DFT results

- WBeC [Pnma, No. 62]: DFT-r2SCAN calculated density 12.54 g/cm3, cohesive energy per atom 6.25 eV atom⁻¹, total DOS at the Fermi energy 0.109 per eV per atom
- CaCoCrVSe6 [Cm, No. 8]: DFT-r2SCAN (remark: the magnetic order is undecided) magnetization M 0.44 μB/atom
- SrC2 (strontium carbide) [P2, No. 3]: DFT-PBEsol volume per atom 16.6 Å³ per atom; vs experiment: SrC2 (I4/mmm): volume = 19.09 Å³/atom (diffraction)
- Nb3O (10-11) [R-3c, No. 167]: DFT-r2SCAN workfunction 3.63 eV
- HfAl3Si [Pmmn], compare: mixture: BEEF-vdW against the same mixture relaxed again E(compound) − E(competing-phase mixture) in BEEF-vdW 20 meV per atom
- CuMnTeO5F [Pna2_1, No. 33]: DFT-HSE06 maximum magnetic moment on an individual atom 3.25 μB, volume magnetization μ_0M 0.00 T, E(lowest non-FM order) − E(FM) -12 meV per magnetic atom
- CaMgFeTe3 [P2_1/m, No. 11]: DFT-r2SCAN magnetization M 0.00 μB/atom
- defect stannite ZnGa2Se4 [I-42m]: DFT-HSE06 computed electronic band gap 2.07 eV; vs experiment: band gap = 2.32 eV (defective stannite, single crystal, 298 K, optical absorption)
- Ag2RhHfO5 [P21]: DFT-r2SCAN ΔE_f -1.57 eV atom⁻¹
- CuGa3O3 [P6_3/m, No. 176], nonmagnetic calculation: DFT-r2SCAN ΔE_f -1.02 eV atom⁻¹
- Cr2TiCN2 [P-3m1]: DFT-r2SCAN magnetization M 0.00 μB/atom
- VWN3 [P3m1, No. 156]: DFT-r2SCAN volume per atom 9.1 Å³ per atom
- Mn2HgSn [C2/m, No. 12]: r2SCAN+rVV10 volume per atom 18.6 Å³ per atom
- MgPtP2 [P-3m1, No. 164]: r2SCAN+rVV10 calculated density 6.88 g/cm3, cohesive energy per atom 4.31 eV atom⁻¹, total DOS at the Fermi energy 0.279 per eV per atom
- TaZn [P63/mmc]: DFT-r2SCAN magnetization M 0.00 μB/atom
- Li3WO4(OH) [P-1, No. 2], (010) facet: DFT-r2SCAN ionization potential (IP) 6.85 eV